{"formula": "cesium lithium sulfate (CsLiSO₄)", "sg": "F4̄3m, #216", "xc": "SevenNet-l3i5 (machine-learned potential)", "polycrystalline longitudinal sound velocity [km/s]": 4.364, "speed of sound (shear waves, polycrystal) [km/s]": 2.411, "elastic Debye temperature θ_D [K]": 306.9}
{"formula": "YCu₂Ag₂Zn₂", "sg": "Imm2, #44", "xc": "DFT (PBEsol)", "polycrystalline longitudinal sound velocity [km/s]": 4.242, "speed of sound (shear waves, polycrystal) [km/s]": 1.941, "elastic Debye temperature θ_D [K]": 258.9}
{"formula": "ordered Al₀.₇₅In₀.₂₅P₀.₂₅As₀.₂₅Sb₀.₅", "sg": "Cm, #8", "xc": "MACE-MPA-0 (machine-learned potential)", "polycrystalline longitudinal sound velocity [km/s]": 4.624, "speed of sound (shear waves, polycrystal) [km/s]": 2.420, "elastic Debye temperature θ_D [K]": 268.9}
{"formula": "ordered MgCuAs₀.₅P₀.₅", "sg": "Imma, #74", "xc": "DFT (PBEsol)", "polycrystalline longitudinal sound velocity [km/s]": 5.373, "speed of sound (shear waves, polycrystal) [km/s]": 2.840, "elastic Debye temperature θ_D [K]": 378.9}
{"formula": "ordered YCoSi₀.₅Ge₀.₅", "sg": "Imma, #74", "xc": "DFT (PBEsol)", "polycrystalline longitudinal sound velocity [km/s]": 5.343, "speed of sound (shear waves, polycrystal) [km/s]": 3.042, "elastic Debye temperature θ_D [K]": 390.2}
{"formula": "CaLaRu₄P₄", "sg": "Cmmm, #65", "xc": "hybrid DFT (HSE06)", "polycrystalline longitudinal sound velocity [km/s]": 5.548, "speed of sound (shear waves, polycrystal) [km/s]": 3.452, "elastic Debye temperature θ_D [K]": 445.4}
{"formula": "Pd₇PtB₄", "sg": "Cm, #8", "xc": "DFT (PBEsol)", "polycrystalline longitudinal sound velocity [km/s]": 4.974, "speed of sound (shear waves, polycrystal) [km/s]": 2.114, "elastic Debye temperature θ_D [K]": 306.9}
{"formula": "Y2Si3Ge", "sg": "C2221", "xc": "DFT (PBEsol)", "polycrystalline longitudinal sound velocity [km/s]": 5.209, "speed of sound (shear waves, polycrystal) [km/s]": 2.576, "elastic Debye temperature θ_D [K]": 321.0}
{"formula": "Ba₂Sb", "sg": "Fm3̄m, #225", "xc": "PET-OMAD-S (machine-learned potential)", "polycrystalline longitudinal sound velocity [km/s]": 2.875, "speed of sound (shear waves, polycrystal) [km/s]": 1.445, "elastic Debye temperature θ_D [K]": 135.7}
{"formula": "magnesium oxide (MgO)", "experiment": "longitudinal speed of sound = 9.7 km/s (periclase, 298 K, VRH aggregate from single-crystal moduli), transverse speed of sound = 5.968 km/s (polycrystal, 99.95% dense, 295 K, ultrasonic interferometry), Debye temperature = 946 K (periclase, single crystal)", "xc": "PET-OMAD-S (machine-learned potential)", "polycrystalline longitudinal sound velocity [km/s]": 9.657, "speed of sound (shear waves, polycrystal) [km/s]": 5.963, "elastic Debye temperature θ_D [K]": 928.4}
{"formula": "ordered MgGeAs₁.₅P₀.₅", "sg": "C2, #5", "xc": "DFT (PBEsol)", "polycrystalline longitudinal sound velocity [km/s]": 4.921, "speed of sound (shear waves, polycrystal) [km/s]": 2.584, "elastic Debye temperature θ_D [K]": 298.6}
{"formula": "ordered Ta₁.₅Nb₀.₅WZn", "sg": "I4mm, #107", "xc": "hybrid DFT (HSE06)", "polycrystalline longitudinal sound velocity [km/s]": 4.852, "speed of sound (shear waves, polycrystal) [km/s]": 2.662, "elastic Debye temperature θ_D [K]": 347.3}
{"formula": "ordered RbMg₀.₅Cd₀.₅F₃", "sg": "Fm3̄m, #225", "xc": "PET-MAD-S 1.6 (machine-learned potential)", "polycrystalline longitudinal sound velocity [km/s]": 4.915, "speed of sound (shear waves, polycrystal) [km/s]": 2.671, "elastic Debye temperature θ_D [K]": 359.3}
{"formula": "Sc₆In₂CN", "sg": "Fm3̄m, #225", "xc": "DFT (PBEsol)", "polycrystalline longitudinal sound velocity [km/s]": 6.819, "speed of sound (shear waves, polycrystal) [km/s]": 4.253, "elastic Debye temperature θ_D [K]": 535.3}
{"formula": "Ca₆Si₂O", "sg": "Fm3̄m, #225", "xc": "DFT (PBEsol)", "polycrystalline longitudinal sound velocity [km/s]": 6.453, "speed of sound (shear waves, polycrystal) [km/s]": 4.088, "elastic Debye temperature θ_D [K]": 467.0}
{"formula": "Zr₄NiCu", "sg": "Cmmm, #65", "xc": "DFT (PBEsol)", "polycrystalline longitudinal sound velocity [km/s]": 5.025, "speed of sound (shear waves, polycrystal) [km/s]": 2.505, "elastic Debye temperature θ_D [K]": 317.5}
{"formula": "TiMnRhSn", "sg": "F4̄3m, #216", "xc": "optB88-vdW", "polycrystalline longitudinal sound velocity [km/s]": 5.790, "speed of sound (shear waves, polycrystal) [km/s]": 3.102, "elastic Debye temperature θ_D [K]": 418.7}
{"formula": "YLu3B4", "sg": "Cm", "xc": "DFT (PBEsol)", "polycrystalline longitudinal sound velocity [km/s]": 4.345, "speed of sound (shear waves, polycrystal) [km/s]": 2.675, "elastic Debye temperature θ_D [K]": 345.6}
{"formula": "Ba2AlTaO6", "sg": "Fm-3m", "xc": "PET-OMat-S (machine-learned potential)", "polycrystalline longitudinal sound velocity [km/s]": 6.188, "speed of sound (shear waves, polycrystal) [km/s]": 3.491, "elastic Debye temperature θ_D [K]": 490.9}
{"formula": "HfTiSnO₆", "sg": "P312, #149", "xc": "DFT (PBEsol)", "polycrystalline longitudinal sound velocity [km/s]": 6.946, "speed of sound (shear waves, polycrystal) [km/s]": 3.850, "elastic Debye temperature θ_D [K]": 567.1}
{"formula": "BaSrYAsO₆", "sg": "F4̄3m, #216", "xc": "MACE-MPA-0 (machine-learned potential)", "polycrystalline longitudinal sound velocity [km/s]": 6.198, "speed of sound (shear waves, polycrystal) [km/s]": 3.396, "elastic Debye temperature θ_D [K]": 469.1}
{"formula": "LiMgPdSn-type MnFeCoSi", "xc": "MACE-MPA-0 (machine-learned potential)", "polycrystalline longitudinal sound velocity [km/s]": 6.663, "speed of sound (shear waves, polycrystal) [km/s]": 3.870, "elastic Debye temperature θ_D [K]": 576.3}
{"formula": "Mg₂HgGe", "sg": "Fm3̄m, #225", "xc": "BLYP", "polycrystalline longitudinal sound velocity [km/s]": 3.463, "speed of sound (shear waves, polycrystal) [km/s]": 1.855, "elastic Debye temperature θ_D [K]": 223.4}
{"formula": "sulvanite-type copper vanadium telluride", "xc": "PET-OMAD-S (machine-learned potential)", "polycrystalline longitudinal sound velocity [km/s]": 2.761, "speed of sound (shear waves, polycrystal) [km/s]": 1.497, "elastic Debye temperature θ_D [K]": 170.9}